First-principles data

Within r²SCAN+D3(BJ), bismuthinite (Bi2S3) is found to have a crystallographic density D_x of 6.818 g/cc, an average nearest-neighbour interatomic distance of 2.653 Å, an a-axis lattice constant of 11.36 Å, a cell length b of 3.982 Å, a c-axis lattice parameter of 11.07 Å and a mean nearest-neighbour (NN) distance of bismuth for a coordination number of 3 of 2.689 Å. As measured, it has a density of 6.73 g/cm³ and a = 11.354, b = 3.991, c = 11.188 Å (diffraction, on the paper's own axes).
Within DFT (PBEsol), monoclinic La10PN in P2/m, #10 is found to have a crystallographic density D_x of 6.247 g/cc, an average nearest-neighbour interatomic distance of 3.081 Å, an a-axis lattice constant of 6.561 Å, a cell length b of 3.726 Å, a c-axis lattice parameter of 15.74 Å and an interaxial angle β in the conventional cell of 97.97 deg.
monoclinic BaCd2Pb3S6 in C2/m, #12 was studied in DFT (r2SCAN), where its crystallographic density D_x equals 6.370 g/cc, its average nearest-neighbour interatomic distance equals 2.804 Å, its a-axis lattice constant equals 7.266 Å, its cell length b equals 12.34 Å, its c-axis lattice parameter equals 7.256 Å and its interaxial angle β in the conventional cell equals 109.6 deg.
Within DFT (r2SCAN), zinc-blende BP in F-43m, #216 (+1% [110] uniaxial strain) is found to have a crystallographic density D_x of 2.950 g/cc, an average nearest-neighbour interatomic distance of 1.965 Å, a shortest B–neighbor distance in the first coordination shell of 1.965 Å, a maximum first-shell B–neighbour separation r_max of 1.974 Å and a ⟨ε_⊥⟩ of -0.106 %. In the lab, unstrained BP (cubic, F-43m) shows a density of 2.9 g/cm³ (298 K).
orthorhombic Mo2Ru3Cu2Rh in Amm2, #38 was studied in DFT (r2SCAN), where its crystallographic density D_x equals 11.09 g/cc, its average nearest-neighbour interatomic distance equals 2.617 Å, its a-axis lattice constant equals 4.275 Å, its cell length b equals 5.443 Å, its c-axis lattice parameter equals 9.330 Å and its average of the 12 shortest interatomic distances from the Cu site equals 2.670 Å.
tetragonal LuRhAu2 in P4/mmm, #123 was studied in DFT (r2SCAN), where its crystallographic density D_x equals 15.96 g/cc, its average nearest-neighbour interatomic distance equals 2.853 Å, its a-axis lattice constant equals 4.035 Å, its c-axis lattice parameter equals 4.294 Å and its average of the 12 shortest interatomic distances from the Lu site equals 2.915 Å.
Within DFT (r2SCAN), monoclinic Cs3RbTl2In2Te4 in Pm, #6 is found to have a crystallographic density D_x of 5.042 g/cc, an average nearest-neighbour interatomic distance of 3.311 Å, an a-axis lattice constant of 6.541 Å, a cell length b of 4.865 Å, a c-axis lattice parameter of 16.90 Å and an interaxial angle β in the conventional cell of 90.02 deg.
hexagonal BaO in P6_3/mmc, #194 was studied in DFT (r2SCAN), where its crystallographic density D_x equals 5.118 g/cc, its average nearest-neighbour interatomic distance equals 2.620 Å, its a-axis lattice constant equals 4.539 Å, its c-axis lattice parameter equals 5.577 Å and its minimum distance from Ba to any other atom equals 2.620 Å. When BaO (halite, Fm-3m) is measured, the density is 6.09 g/cm³ (calculated from molar volume).